{"formula": "ordered Ba0.5Ca0.5MnO3", "sg": "P4/mmm", "case": "+1.5% biaxial strain in the (001) plane", "xc": "PBE", "remark": "not the ground state", "ε_⊥ (normal to the (001) plane) [%]": -1.089}
{"formula": "FeGeSi", "sg": "Ima2", "case": "spins alternating (001) planes", "xc": "PBEsol", "magnetization M [μ_B/atom]": 0.00}
{"formula": "Mg6ZnS7", "sg": "R-3m", "case": "-0.75% uniaxial strain along [0001]", "xc": "MACE-MPA-0 (machine-learned potential)", "strain energy [meV atom⁻¹]": 0.390, "uniaxial normal stress (compression negative) [GPa]": -0.946}
{"formula": "Zn2CdO3", "sg": "Cm", "xc": "RPBE", "harmonic average of the effective mass of holes over crystal directions [m_e]": 0.284}
{"formula": "V2O5", "sg": "Pbam", "xc": "PBE0", "calculated E_g (direct) [eV]": 3.184, "expt.": "V2O5 (Pmmn): smallest direct gap 2.3 eV (powder, diffuse reflectance)"}
{"formula": "ordered W0.5Mo0.5S0.75Se1.25", "sg": "P3m1", "case": "+0.75% biaxial strain in the (0001) plane", "xc": "PET-OMat-S+D3(BJ) (machine-learned potential)", "volume per atom [Å^3/atom]": 19.1}
{"formula": "ordered PbS0.5Se0.5", "case": "sheet, +2% uniaxial strain in its plane, at right angles to a shortest lattice vector, other dimensions held", "xc": "LDA", "remark": "doubtful", "ionization potential [eV]": 4.75}
{"formula": "zincblende GaP", "xc": "PBE+D3(BJ)", "Voigt–Reuss–Hill shear modulus [GPa]": 50.27, "isotropic Young's modulus in the Voigt–Reuss–Hill (VRH) scheme [GPa]": 126.2, "second-order elastic constant C11 [GPa]": 132.2, "second-order elastic constant C12 [GPa]": 62.96, "second-order elastic constant C44 [GPa]": 64.53, "expt.": "shear modulus 56.5 GPa, Young's modulus 142.9 GPa (zincblende, isotropic polycrystal average), C11 141.2 GPa (cubic ZnS structure), C12 62.5 GPa (cubic, single crystal), C44 71.6 GPa (cubic, single crystal, 298 K)"}
{"formula": "CoNbAl6", "sg": "C2/m", "case": "on the lattice of TiNbAl6", "xc": "LDA", "average DOS within approximately ±0.2 eV of the Fermi level [states/eV per atom]": 0.496}
{"formula": "AlCu", "sg": "P-6m2", "case": "-1% uniaxial strain along [1-100]", "xc": "LDA", "average DOS within approximately ±0.2 eV of the Fermi level [states/eV per atom]": 0.223, "avg. Fermi velocity v_F [10⁵ m/s]": 8.180, "strain energy [meV atom⁻¹]": 0.594, "uniaxial normal stress (compression negative) [GPa]": -1.553}
{"formula": "CSi2", "sg": "P3m1", "xc": "PBE", "ρ_calc [g/cm^3]": 2.989, "avg. NN distance r_NN [Å]": 1.991, "a [Å]": 2.844, "unit-cell edge length c [Å]": 21.63, "mean bond length between the C site and its 4 nearest neighbours [Å]": 1.759}
{"formula": "Ga2In4Se5S", "case": "sheet, -1.5% biaxial strain in its plane", "xc": "MACE-MPA-0 (machine-learned potential)", "strain energy [meV atom⁻¹]": 3.944, "average in-plane stress σ_2D (+ tensile, − compressive) [N/m]": -1.274}
{"formula": "CrVSe4", "sg": "Imma", "case": "at 0.5 GPa", "xc": "PBE", "average DOS within approximately ±0.4 eV of the Fermi level [states/eV per atom]": 0.678, "spin polarization near E_F [%]": 63.58, "largest local spin magnetic moment μ_spin [μB]": 2.516}
{"formula": "ordered YIn0.5Al0.5N2", "sg": "P3m1", "xc": "LDA", "volume per atom [Å^3/atom]": 15.1}
{"formula": "CoNi5Si2Ge", "sg": "Amm2", "xc": "PET-OMat-S (machine-learned potential)", "Voigt–Reuss–Hill shear modulus [GPa]": 76.54, "isotropic Young's modulus in the Voigt–Reuss–Hill (VRH) scheme [GPa]": 202.4}
{"formula": "Sn4Ru6YLa", "sg": "P6/mmm", "xc": "r²SCAN", "remark": "doubtful", "magnetization M [μ_B/atom]": 0.27}
{"formula": "PbCdMnFe", "sg": "P4mm", "xc": "SevenNet-l3i5 (machine-learned potential)", "second-order elastic constant C11 [GPa]": 90.65, "second-order elastic constant C12 [GPa]": 94.19, "second-order elastic constant C13 [GPa]": 78.25, "second-order elastic constant C33 [GPa]": 135.2, "second-order elastic constant C44 [GPa]": 23.15}
{"formula": "VSrEuO4", "sg": "I4mm", "case": "+1% uniaxial strain along [100]", "xc": "PBEsol", "magnetization M [μ_B/atom]": 1.11}
{"formula": "ReWO6", "sg": "P4/mmm", "xc": "PBE", "average DOS within approximately ±0.2 eV of the Fermi level [states/eV per atom]": 0.166}
{"formula": "SrCaAsI", "sg": "Pmm2", "case": "+0.5% biaxial strain in the (001) plane", "xc": "PET-OMat-S+D3(BJ) (machine-learned potential)", "strain energy [meV atom⁻¹]": 0.106, "mean in-plane stress σ_∥ (positive = tensile) [GPa]": 0.079}
{"formula": "ZnCdAsF", "sg": "P-6m2", "case": "at 6 GPa", "xc": "r²SCAN", "average DOS within approximately ±0.2 eV of the Fermi level [states/eV per atom]": 0.065}
{"formula": "Al2NP", "sg": "P3m1", "xc": "PBE", "remark": "doubtful: the k-mesh, or the interpolation on it, may be too coarse; without LO-TO splitting", "ω_max(Γ) [cm^-1]": 633}
{"formula": "InAuO2", "sg": "P6_3/mmc", "xc": "SevenNet-0 (machine-learned potential)", "volume per atom [Å^3/atom]": 15.4}
{"formula": "ordered Mg0.5Cd0.25Zn0.25Se", "sg": "Pm", "xc": "PBEsol", "harmonic average of the effective mass of holes over crystal directions [m_e]": 0.293, "Voigt–Reuss–Hill shear modulus [GPa]": 17.33, "isotropic Young's modulus in the Voigt–Reuss–Hill (VRH) scheme [GPa]": 46.82}